Formula; Symmetry; Case; experiment; Method; Remark; Result
SnAgNi2; Fm-3m, cubic; -; -; DFT (PBEsol); -; "electronic density of states near the Fermi level (within about 0.2 eV) 0.551 states/eV per atom; average Fermi velocity 6.293 10⁵ m/s"
Al2CoRu; P4/mmm, tetragonal; uniaxial [110] strain of +2%, laterally clamped; -; DFT (PBEsol); -; "mean nearest-neighbor separation 2.542 Å; minimum first-shell coordination distance d_min of Al 2.542 Å; longest Al–X distance (X = first-shell neighbor) 2.542 Å"
TiSrO3; R3m, rhombohedral; -; TiSrO3 (cubic perovskite, Pm-3m): band gap = 3.2 eV; GW (G₀W₀@PBE); -; calculated bandgap energy 3.45 eV
ZnHgSeTe; R3m; -; -; MACE-MPA-0 (machine-learned potential); -; "C44 13.53 GPa; Voigt-Reuss-Hill Poisson ratio ν_VRH 0.331; polycrystalline longitudinal elastic wave velocity vl 3.077 km s⁻¹; transverse sound velocity vt of the polycrystalline aggregate 1.546 km s⁻¹; Debye temperature from elastic wave velocities 165.7 K"
α-PbO2-type TiO2; -; -; TiO2 (P42/mnm): volume = 10.39 Å³/atom (300 K, diffraction); DFT (PBEsol); -; average volume per atom 10.2 Å^3/atom
Ba2LaTaO6; R-3; +3% biaxial strain in the (0001) plane; -; PET-OMAD-S (machine-learned potential); -; average volume per atom 16.7 Å^3/atom
In2BiAu6Pd; P3m1, trigonal; -; -; AM05; doubtful: it includes the strain energy of another functional's geometry; E_form 0.02 eV per atom
SnPbSeTe; Pmn21; at 3 GPa; -; rev-vdW-DF2; -; directionally averaged hole effective mass (harmonic mean) 0.231 m₀
W2NbCN2; Pm; -; -; DFT (r2SCAN); -; d_avg (W site to first-shell neighbours) 2.093 Å
Pb5C3Ge2; P3m1, trigonal; -; -; PET-MAD-S 1.6 (machine-learned potential); -; "C11 67.01 GPa; C12 35.11 GPa; C13 19.93 GPa; C33 30.63 GPa; C44 -8.83 GPa"
AlTl2In3Sb6; C222, orthorhombic; -; -; PBE+D3; doubtful: it includes the strain energy of another functional's geometry; E_form -0.03 eV per atom
W2VS5Se; -; 2D sheet; -; DFT (PBE); -; "electronic density of states near the Fermi level (within about 0.2 eV) 0.356 states/eV per atom; DOS spin polarization near EF 4.40 %; largest on-site spin moment 0.425 Bohr magnetons"
ferroelectric orthorhombic ZrO2; -; under biaxial strain of -1% in the (001) plane; unstrained ZrO2 (Pca21): volume = 11.28 Å³/atom (diffraction); rigid-ion Morse (force field); -; average volume per atom 11.3 Å^3/atom
413 MAX phase AlTi4N3; -; uniaxial [0001] strain of +3%, laterally clamped; -; DFT (PBEsol); -; "mean nearest-neighbor separation 2.186 Å; minimum first-shell coordination distance d_min of Al 2.899 Å; longest Al–X distance (X = first-shell neighbor) 2.964 Å"
AlLiK4F8; C2/m, monoclinic; -; -; DFT (PBE); -; "a 14.03 Å; unit-cell edge length b 3.865 Å; unit-cell edge length c 8.356 Å; mass density 2.633 g/cm³; mean nearest-neighbor separation 2.126 Å; β angle of the conventional unit cell 107.6 deg"
InScN2; C2/m, monoclinic; applied [001]–[010] shear of +0.75%; -; DFT (LDA); -; calculated bandgap energy 1.39 eV
SiGe5; P3m1; -; -; DFT (PBE); -; average volume per atom 23.2 Å^3/atom
InB3N4; Pmm2; -; -; SevenNet-0 (machine-learned potential); doubtful: it includes the strain energy of another functional's geometry; E_form -0.22 eV per atom
GaInAl2O6; R3, rhombohedral; -; -; DFT (PBE); doubtful; directionally averaged hole effective mass (harmonic mean) 1.727 m₀
Mg3PdAu8; P-4m2; -; -; revPBE; doubtful: it includes the strain energy of another functional's geometry; E_form -0.21 eV per atom
HfPbLa2O6; R-3, rhombohedral; -; -; PBE+U; -; bulk modulus B 89 GPa
InGaSbP; R3m; -; -; DFT (r2SCAN); -; average volume per atom 27.4 Å^3/atom
BiCo2Ti; Fm-3m, cubic; keeping the TiCo2Sn lattice; -; DFT (LDA); without LO-TO splitting; highest optical phonon frequency at Γ 213 cm⁻¹
Ti2HfO6; C2, monoclinic; applied [010]–[100] shear of +4.5%; -; DFT (PBEsol); -; calculated bandgap energy 3.83 eV